Simulation summary

formula & symmetry & lab value & method & remark & result \\
\hline
BiAu$_2$Sc$_2$ & P4/mbm & - & r²SCAN & - & electronic density of states N(E$_F$) with SO coupling 0.59 per eV per atom \\
GaPd$_2$Sc$_4$ & R$\bar{3}$m & - & r²SCAN & - & electric field gradient V$_{zz}$ at Pd -0.41 ×10²¹ V/m²; asymmetry parameter η of the Pd EFG tensor 0.00; magnitude of C$_Q$(Pd) 6.60 MHz; highest ν$_{NQR}$(Pd) 1.98 MHz; electric field gradient V$_{zz}$ at Ga -1.55 ×10²¹ V/m²; asymmetry parameter η of the Ga EFG tensor 0.00 \\
BaCrO$_4$ (barium chromate) & Pnma & - & r²SCAN & - & Bader partial charge averaged over Ba sites 1.71 e; Bader partial charge averaged over Cr sites 2.17 e; Bader partial charge averaged over O sites -0.97 e \\
Co$_2$ZrHf & P4/mmm & - & r²SCAN & - & Bader partial charge averaged over Hf sites 1.36 e; Bader partial charge averaged over Zr sites 1.37 e; Bader partial charge averaged over Co sites -1.36 e \\
Mo$_5$VB$_4$ & P4/m & - & r²SCAN & - & interband imaginary permittivity ε″ at 0.5 eV 111; interband imaginary permittivity ε″ at 0.75 eV 58; interband imaginary permittivity ε″ at 1 eV 42; interband imaginary permittivity ε″ at 1.25 eV 41; interband imaginary permittivity ε″ at 1.5 eV 36; interband imaginary permittivity ε″ at 2 eV 21 \\
NiCuAl & P63/mmc & - & r²SCAN & - & interband imaginary permittivity ε″ at 0.5 eV 26; interband imaginary permittivity ε″ at 0.75 eV 16; interband imaginary permittivity ε″ at 1 eV 10; interband imaginary permittivity ε″ at 1.25 eV 6.1; interband imaginary permittivity ε″ at 1.5 eV 7.8; interband imaginary permittivity ε″ at 2 eV 8.3 \\
Al$_3$Y$_2$Si$_2$ & C2/m & - & r²SCAN & - & electron occupation of the 4d subshell per yttrium atom 2.4; yttrium 4d band centre (filled states only, Fermi level at zero) -2.43 eV; electron occupation of the 3p subshell per aluminum atom 2.0; aluminum 3p band centre (filled states only, Fermi level at zero) -3.65 eV; electron occupation of the 3p subshell per silicon atom 2.9; silicon 3p band centre (filled states only, Fermi level at zero) -3.55 eV \\
Mn$_6$Ta$_5$Ti & Cmmm & - & r²SCAN & - & interband imaginary permittivity ε″ at 3 eV 30; interband imaginary permittivity ε″ at 5 eV 17 \\
Hf$_3$O & R$\bar{3}$c & - & r²SCAN & - & atomic volume 17 Å³ per atom \\
SnAu$_{14}$Sb & Amm2 & - & r²SCAN & - & atomic volume 19 Å³ per atom \\
Bi$_2$Si$_2$O$_7$ & C2/m & - & r2SCAN + spin-orbit coupling & - & r2SCAN gap with SOC 2.28 eV \\
LiCsSiAs$_2$ & Cmme & - & HSE06 & - & theoretical band gap 1.5 eV \\
AlZn$_{11}$Mg & C2/m & - & r²SCAN & metallic, and in good metals electrons carry most of the heat & B/G ratio 2.69; longitudinal wave velocity 4.37 km s⁻¹; transverse sound velocity 2.18 km s⁻¹; average sound speed v$_{avg}$ 2.45 km s⁻¹; Debye temperature θ$_D$ 294 K; κ$_L$,min 0.79 W/(m·K) \\
Er2Mo3O10(SeO3)2·H2O & P21/m & volume 12.89 Å³/atom (293 K, diffraction) & r²SCAN & - & atomic volume 13 Å³ per atom \\
TmSrCsBr$_6$ & P312 & - & r2SCAN+rVV10 & - & effective mass of conduction electrons within the a–b plane 4.1 mₑ; electron effective mass along c 3.0 mₑ \\
Pt$_2$NiLa & R$\bar{3}$m & - & r²SCAN & - & total spin mag. moment incl. SO coupling 0.43 μB per formula unit \\